We ran r2SCAN+U on CaNiO3 [R-3] and found that its elongation of the Wulff shape is 1 and its flatness of the equilibrium crystal habit is 1.47.
We ran r2SCAN on Zr2SiAsS2 [P-4m2] and found that its incompressibility is 126 GPa.
When Gd2Mo3O12 [P-421m] is calculated with r2SCAN, the computed band-gap energy is 4.0 eV.
We ran r2SCAN on La3NiBi [Pnma] and found that its density is 7.28 g cm⁻³, its energy above the convex hull of competing phases is 74 meV atom⁻¹, its cohesive energy is 4.36 eV per atom and its density of states at the Fermi energy is 0.98 per eV per atom.
We ran r2SCAN on SrLa7Cr4Ru4O24 [P1] and found that its density is 7.04 g cm⁻³, its energy above the convex hull of competing phases is 31 meV atom⁻¹, its cohesive energy is 6.15 eV per atom and its density of states at the Fermi energy is 0.32 per eV per atom.
We ran DD-r2SCANH with spin-orbit coupling on Pb2CdS3 [C2/m] and found that its lowest direct band-to-band transition energy minus band gap in DD-r2SCANH is 0.33 eV.
We ran learned potential, on a structure that it relaxed and DFT didn't on a (001)-oriented surface of Zn2CrO4 [P4_122] and found that its machine-learning force field (MLFF) adsorption energy ΔE_ads of N at a geometry relaxed only with the MLFF is 2.44 eV.
When CaRhO3 [C2/m] is calculated with r2SCAN, the volume per atom is 14 Å³ per atom.
When KY2CuS4 [Cmcm] is calculated with r2SCAN+rVV10, the enthalpy of formation is -1.9 eV per atom.
Experimentally, BiInO3 (Pnma) has a volume of 13.99 Å³/atom (diffraction). We ran HSE06 on bismuth indate [Pnma] and found that its volume per atom is 14 Å³ per atom.
When a (001)-oriented surface of SrRuGe3 [I4mm] is calculated with r2SCAN, the γ_surf is 1.1 J m-2.
We ran r2SCAN on TiTaW2C4 [P-3m1] and found that its magnetization M is 0.0 Bohr magnetons per atom.